Computed values

When ordered Si3.5Ge0.5C3 (space group No. 160) (at 3 GPa) is calculated with GFN1-xTB (tight binding), the atomic volume is 13 A^3/atom.

When Zn2PbCs2S4 (space group No. 12) (+0.8% biaxial strain in the (001) plane) is calculated with PET-OMat-S (machine-learned potential), the atomic volume is 29 A^3/atom.

We ran DFT (LDA) on GeBi2Te4 (space group No. 166) and found that its atomic volume is 31 A^3/atom. Experiment gives it a volume of 29.61 Å³/atom (diffraction).

When Sc3Au2Hg (space group P4/mmm) is calculated with DFT-PBEsol, the atomic volume is 20 A^3/atom.

When WTa2Hf3N6 (space group No. 156) (+3% uniaxial strain along [11-20]) is calculated with DFT-r2SCAN, the atomic volume is 11 A^3/atom.

We ran vdW-DF-cx on WNi4Al (space group F-43m) and found that its atomic volume is 12 A^3/atom.

We ran DFT-r2SCAN on Ge4Sn2Te3Se3 (space group C2/m) and found that its atomic volume is 27 A^3/atom.

We ran DFT-PBEsol on Y5O (space group R-3m) and found that its atomic volume is 25 A^3/atom.

When PtCoTi6 (space group No. 139) is calculated with DFT-HSE06, the atomic volume is 15 A^3/atom.

We ran DFT-HSE06 on Sc8ZrP6 (space group R-3) (at 1.5 GPa) and found that its atomic volume is 20 A^3/atom.

When CsGeSbCl6 (space group No. 149) is calculated with DFT-HSE06, the atomic volume is 36 A^3/atom.

When Pb4Fe4LaCa (space group No. 123) is calculated with DFT-PBEsol, the atomic volume is 22 A^3/atom.

When VTaTi2Ge2 (space group No. 71) is calculated with DFT-HSE06, the atomic volume is 16 A^3/atom.

When SnSr3Te4 (space group No. 25) (-1% uniaxial strain along [001]) is calculated with DFT-PBEsol, the atomic volume is 35 A^3/atom.

We ran PET-OMAD-S (machine-learned potential) on KNaZnCdSbAs (space group P3m1) and found that its atomic volume is 27 A^3/atom.

When antimony sulfobromide (SbSBr) (space group No. 156) is calculated with r2SCAN+D3(BJ), the atomic volume is 28 A^3/atom. Experiment gives SbSBr (Pnma) a volume of 26.18 Å³/atom (diffraction).